First-principles data

Calculations on CaMgMo2N6 (calcium magnesium molybdenum nitride) (No. 1) (-2% biaxial strain in the (010) plane) with PBEsol (remark: doubtful: it relaxed to a cell whose proportions differ from the given one's by over 8%) yield an electron effective mass of 0.71 m_e.
Calculations on intermetallic Ta3Pb (No. 121) (-1.5% biaxial strain in the (110) plane) with HSE06 yield a density of states within about 0.4 eV of the Fermi level of 0.429 states/eV per atom, an energy relative to the unstrained cell of 8.540 meV/atom and a mean in-plane stress, positive in tension of -4.598 GPa.
Calculations on intermetallic MnNi2Zn (No. 166) (on the lattice of MnIr2Zn) with SOGGA11 yield a magnetic moment of 0.00 μB/atom.
Calculations on In3GaP4O16 (C2) with r²SCAN (remark: doubtful) yield a hole mass (harmonic mean over directions) of 8.132 m_e.
Calculations on Al2As3In4P3 (No. 156) with GAM yield an elastic constant C13 of 25.15 GPa, an elastic constant C33 of 117.3 GPa, an elastic constant C44 of 30.06 GPa, a Poisson's ratio (Hill average) of 0.241, a Vickers hardness (empirical estimate) of 5.191 GPa and a longitudinal speed of sound in a polycrystal of 4.795 km/s.
Calculations on intermetallic Ti5Mo4Al (No. 123) with LDA yield a formation energy of -0.18 eV/atom.
Calculations on CsF6KTe (No. 149) with PBEsol+D3(BJ) yield a volume of 22.5 Å³/atom.
Calculations on RbFeGaF6 (rubidium iron gallium fluoride) (No. 149) (+1.2% shear strain between [0001] and [1-100]) with LDA+U yield a largest spin moment on one atom of 3.783 μB.
With PET-MAD-S 1.6 (machine-learned potential), we obtain for Al3BNP3 (Cm) (remark: without LO-TO splitting) a highest zone-center phonon of 682 cm-1.
With PBEsol0, we obtain for β-MgMoO4 (C2/m) (-1.5% biaxial strain in the (001) plane) a calculated band gap of 6.02 eV. In experiments on MgMoO4 (C2/m), the optical gap is 4.97 eV (the energy at which the edge's Urbach tails converge, from 100 to 500 K, by optical absorption, on a single crystal).
Calculations on intermetallic CrPd8 (No. 139) (spins ferromagnetic) with PBEsol yield a formation energy of -0.04 eV/atom.
Calculations on C2H6N10O2 (No. 2) with vdW-DF3-opt2 yield a volume of 8.6 Å³/atom. In the lab, C2H6N10O2 (P-1) shows a volume of 8.73 Å³/atom (153 K, diffraction).
Calculations on HfNi3P4PdTi2 (No. 6) with MGGAC yield a calculated band gap of 0.00 eV.
With rev-vdW-DF2, we obtain for intermetallic Al5Cd (No. 51) (on the lattice of Al5Zn) a density of states within about 0.4 eV of the Fermi level of 0.353 states/eV per atom.
With PBEsol, we obtain for Hf2Ge (hafnium germanide) (No. 140) (+0.5% uniaxial strain along [001]) (remark: doubtful) a density of states within about 0.2 eV of the Fermi level of 0.406 states/eV per atom.
With GFN1-xTB (tight binding), we obtain for B7NP6 (No. 119) (+3% biaxial strain in the (001) plane) a volume of 11.5 Å³/atom.
With TM, we obtain for CaMn2P2 (calcium manganese phosphide) (No. 139) (-0.5% biaxial strain in the (001) plane) a magnetic moment of 0.52 μB/atom.
With LDA, we obtain for intermetallic Sc3CoPt2 (No. 123) (+1.5% biaxial strain in the (001) plane) (remark: doubtful) a magnetic moment of 0.02 μB/atom.
With PBEsol, we obtain for SrCaMgPAs (Cmc21) (+1.2% biaxial strain in the (100) plane) (remark: doubtful: two programs disagree under PBEsol) a hole mass (harmonic mean over directions) of 1.196 m_e.
Calculations on intermetallic AuNi4In (No. 187) with PBEsol+DMFT yield a largest lasting moment of a d shell in the paramagnet of 0.258 μB, a largest instantaneous moment of a d shell of 1.014 μB and a mass enhancement of the quasiparticles of 1.915.
Calculations on AsCdGa2O7P (No. 146) with r²SCAN (remark: doubtful) yield a hole mass (harmonic mean over directions) of 6.300 m_e.
With PBEsol, we obtain for Bi2SbSe4 (No. 74) a formation energy of -0.27 eV/atom.
Calculations on Mg4Sn3S7 (magnesium tin sulfide) (No. 44) (at 1.5 GPa) with r2SCANh yield a calculated smallest direct gap of 1.189 eV.
Calculations on Na2SrCaMg2Si2N6 (C2) with r²SCAN yield an electron effective mass of 0.38 m_e.
Calculations on Ca2BiI (R-3m) (on the lattice of Sr2BiI) with CAM-B3LYP yield a calculated band gap of 4.25 eV.
Calculations on CrB-type BTa (+1% biaxial strain in the (001) plane) with r²SCAN yield a volume of 11.4 Å³/atom. Measurements on unstrained BTa (Cmcm) find a volume of 11.21 Å³/atom (diffraction).
Calculations on ordered Hf0.5Zr0.5SnS4 (No. 12) with rMS-RPBEl yield a calculated smallest direct gap of 0.613 eV.
With PET-OMAD-S+D3(BJ) (machine-learned potential), we obtain for RbCdCl2Br (P4/mmm) a formation energy of -1.51 eV/atom.
Calculations on Fe6CoPt2Mn (P4mm) with SevenNet-0 (machine-learned potential) yield a shear modulus (Hill average) of 63.99 GPa, a Young's modulus (Hill average) of 167.9 GPa, an elastic constant C11 of 188.9 GPa, an elastic constant C12 of 116.4 GPa, an elastic constant C13 of 132.3 GPa and an elastic constant C33 of 207.9 GPa.
With r²SCAN, we obtain for Fe3GaIn2 (P4/mmm) (remark: doubtful: it relaxed to a cell whose proportions differ from the given one's by over 8%; without LO-TO splitting) a highest zone-center phonon of 216 cm-1.
Calculations on BiNb2Te3 (bismuth niobium telluride) (No. 164) with rev-vdW-DF2 yield a volume of 25.1 Å³/atom.
Calculations on MgMnGe (P4/nmm) with PET-OMat-S (machine-learned potential) yield a volume of 16.3 Å³/atom. When it is measured, the volume is 17.21 Å³/atom (diffraction).